Simulation summary

Pb5(PO4)3Cl (P63/m) was studied in PBE+D3, where its electronic part of the relative permittivity (εel) equals 4.39.
Within SCAN, AuTeI (P21/c) is found to have a unit-cell parameter a of 7.555 Å, a b-axis length of 7.752 Å, a c-axis lattice parameter of 7.252 Å and a beta of 105.44 °. Measurements on AuTeI (P21/c) find a = 7.313, b = 7.624, c = 7.255 Å (crystal structure determination, on the paper's own axes).
HgCdSBr (Cmmm) was studied in vdW-DF2, where its volume equals 31.6 Å3/atom.
Within r²SCAN+D3, B-type samaria (remark: 4f levels left out) is found to have a calculated smallest direct gap of 4.43 eV. As measured, Sm2O3 (B-form, C2/m) has an optical gap of 5.04 eV (film, 298 K, UV absorption edge).
Within BEEF-vdW, chiolite Al3Na5F14 is found to have a unit-cell parameter a of 7.161 Å and a c-axis lattice parameter of 10.622 Å. Experimentally, it has a = 7, c = 10.39 Å (chiolite, powder, 298 K, X-ray diffraction).
Within DFT (PBEsol), pyrite cobalt disulfide is found to have a stiffness matrix element C33 of 276 GPa, a stiffness matrix element C44 of 83.6 GPa and a stiffness matrix element C66 of 83.6 GPa.
Within r²SCAN+D3, Zr5Pb3 (P63/mcm) is found to have a ΔEf of -0.40 eV per atom. Experimentally, it has a formation enthalpy of -404 kJ/mol (give or take 0.032, by direct synthesis calorimetry).
natrotantite (Ta4Na2O11) (on the r2SCAN structure) was studied in HISS, where its calculated smallest direct gap equals 5.99 eV. Experimentally, Ta4Na2O11 (R-3c) has a smallest direct gap of 4.5 eV (powder, UV-vis diffuse reflectance).
Within rev-vdW-DF2, cubic lutetium dihydride is found to have a P-wave velocity of 4.31 km/s, a shear-wave speed of 2.54 km/s and a θ_Debye of 380 K. Experiment gives LuH2 (Fm-3m) a Debye temperature of 361 K.
GaZr2 (I4/mcm, #140) was studied in OFR2, where its volume equals 20.1 Å3/atom. Experiment gives it a volume of 20.39 Å³/atom (diffraction).
Within r²SCAN-L, L12 Cu3Pd (Pm-3m, #221) is found to have a unit-cell parameter a of 3.698 Å. As measured, it has a = 3.662 Å (α', ordered Cu3Au type).
Ta2Rb3AsS11 (Cc, #9) was studied in B3LYP, where its unit-cell parameter a equals 14.996 Å, its b-axis length equals 13.725 Å, its c-axis lattice parameter equals 10.118 Å and its beta equals 97.83 °.
Within DFT (PBE), Si2ON2 (Cmc21) is found to have a volume of 12.2 Å3/atom. Measurements on it find a volume of 11.76 Å³/atom (diffraction).
alpha-strontium metasilicate (C2/c, #15) was studied in PBE+D3, where its volume equals 14.9 Å3/atom. In the lab, SrSiO3 (C2/c) shows a volume of 14.87 Å³/atom (293 K, diffraction).
Within AM05, spinel CdCr2Se4 (Fd-3m) is found to have a stiffness matrix element C33 of 95.7 GPa, a stiffness matrix element C44 of 33.5 GPa and a stiffness matrix element C66 of 33.5 GPa.
AuLa (Pnma, #62) was studied in PBE0, where its ΔEf equals -0.85 eV per atom.